{"formula": "MgIn2S4", "sg": "Imma", "xc": "HSEsol", "unit-cell parameter a [Å]": 7.594, "cell length b [Å]": 7.498, "c-axis lattice parameter [Å]": 10.622}
{"formula": "HgCl", "sg": "I4/mmm", "xc": "HSEsol", "theoretical band gap [eV]": 3.64, "lab value": "band gap = 3.5 eV"}
{"formula": "MoSi2-type Hf₂Cu", "xc": "PBE", "volume [Å3/atom]": 18.9, "lab value": "volume = 18.64 Å³/atom (diffraction)"}
{"formula": "spinel Tm₂CdS₄", "case": "using the r²SCAN-relaxed structure", "xc": "r²SCAN with independent particles and HSE06's gap, where absorption reaches 1 per μm", "remark": "4f levels left out", "theoretical optical energy gap [eV]": 2.42, "lab value": "band gap = 2.4 eV (spinel)"}